TmBO3 [R-3c] by HSE06 hybrid DFT (remark: without LO-TO splitting) → highest phonon wavenumber at q = 0 (without LO–TO splitting) 1268 cm^-1
Fe5NbO10 [#2] by r²SCAN+U (remark: without LO-TO splitting) → highest phonon wavenumber at q = 0 (without LO–TO splitting) 754 cm^-1
Ge3SiS8 [#9] by r²SCAN+rVV10 (remark: without LO-TO splitting) → highest phonon wavenumber at q = 0 (without LO–TO splitting) 553 cm^-1
Na8Li(CN2)3(N3)3 [P4/mmm] by r2SCAN meta-GGA (remark: without LO-TO splitting) → highest phonon wavenumber at q = 0 (without LO–TO splitting) 2132 cm^-1
chalcopyrite MgSiN2 [#122] by r2SCAN meta-GGA (remark: without LO-TO splitting) → highest phonon wavenumber at q = 0 (without LO–TO splitting) 888 cm^-1 [lab value: MgSiN2 (wurtzite-derived orthorhombic, Pna21): highest zone-centre phonon 1026 cm⁻¹ (powder, Raman)]
Aurivillius-phase La2Bi2Ti3O12 by HSE06 hybrid DFT (remark: without LO-TO splitting) → highest phonon wavenumber at q = 0 (without LO–TO splitting) 871 cm^-1
Li13I17 [Fmm2] by r²SCAN+D4 (remark: without LO-TO splitting) → highest phonon wavenumber at q = 0 (without LO–TO splitting) 405 cm^-1
NaBi3S5 [#2] by HSEsol (remark: without LO-TO splitting) → highest phonon wavenumber at q = 0 (without LO–TO splitting) 277 cm^-1
Ca7(CN2)3F8 [#166] by r²SCANh (remark: without LO-TO splitting) → highest phonon wavenumber at q = 0 (without LO–TO splitting) 2241 cm^-1
MgV4O9 [#85] by r²SCAN+U (remark: without LO-TO splitting) → highest phonon wavenumber at q = 0 (without LO–TO splitting) 1015 cm^-1
W3O6(BO3)2 [P-3] by r2SCAN meta-GGA (remark: without LO-TO splitting) → highest phonon wavenumber at q = 0 (without LO–TO splitting) 1178 cm^-1
Na4Cu2TiSnO8 [#2] by r²SCAN+U (remark: without LO-TO splitting) → highest phonon wavenumber at q = 0 (without LO–TO splitting) 612 cm^-1